| compound | space group | case | theory | remark | V/N [A^3/atom] | lab value |
|---|---|---|---|---|---|---|
| BeCu2SiS4 | I-42m | - | r2SCAN+D3(BJ) | - | 16.3 | - |
| AgInPbS3 | #8 | - | HISS+SOC | - | 27.0 | - |
| silver oxide | #63 | - | r2SCAN+D4 | - | 15.5 | Ag2O (Pn-3m): volume = 17.50 Å³/atom (diffraction) |
| TaRu2In | Fm-3m | - | PET-OMAD-S (machine-learned potential) | - | 15.6 | - |
| ordered Si0.5Sn0.5 | #186 | ε_biax = -2% in the (0001) plane | DFT-PBEsol | - | 26.1 | - |
| antiperovskite Co3InN | - | - | BEEF-vdW | - | 11.6 | - |
| AsBInP | #25 | - | DFT-PBEsol | - | 18.7 | - |
| PdPt7Si4 | #121 | - | MACE-MPA-0 (machine-learned potential) | - | 15.6 | - |
| Al4CuPtY2 | #38 | - | DFT-r2SCAN | - | 18.5 | - |
| Al2Co3V | #123 | [001] axis strained uniaxially by -1.2% | DFT-HSE06 | doubtful | 11.9 | - |
| Cu4ScSi4Y3 | #12 | - | DFT-r2SCAN | - | 18.0 | - |
| Co2GaRu | #225 | - | PET-OMat-S (machine-learned potential) | - | 12.6 | - |
| Ag2BaS2Se2Sn | #5 | ε_biax = +2% in the (001) plane | TM | - | 26.5 | - |
| Br2CY2 | #166 | - | r2SCAN+rVV10 | - | 23.6 | - |
| antiperovskite Ca3OPb | - | - | DFT-PBEsol | - | 22.1 | volume = 22.77 Å³/atom (diffraction) |
| WPt2 | Immm | -2.25% uniaxial strain along [100] | EAM (force field) | - | 16.0 | - |
| Ba2FeO6Sc | #225 | - | DFT-HSE06 | not the ground state | 12.7 | - |
| ordered LiIn0.5Ga0.5Se2 | #82 | pressurized to 8 GPa | PET-MAD-S 1.6 (machine-learned potential) | - | 21.2 | - |
| In3SSbSe | #63 | - | DFT-r2SCAN | - | 25.4 | - |
| Pb3Se2Sn2Te3 | #160 | [1-100] axis strained uniaxially by -1.6% | DFT-HSE06 | - | 31.3 | - |
| Ag2RuZr | #123 | - | PET-OMat-S (machine-learned potential) | - | 17.2 | - |
| K2Na2OSe | #99 | - | vdW-DF-cx | - | 22.7 | - |
| Cd4S5Te2Zn3 | #160 | ε_biax = -0.5% in the (0001) plane | PET-OMat-S+D3(BJ) (machine-learned potential) | - | 24.8 | - |
| CsInTe2 | I-4m2 | - | DFT-r2SCAN | - | 40.8 | CsInTe2 (C2/c): volume = 42.56 Å³/atom (293 K, diffraction) |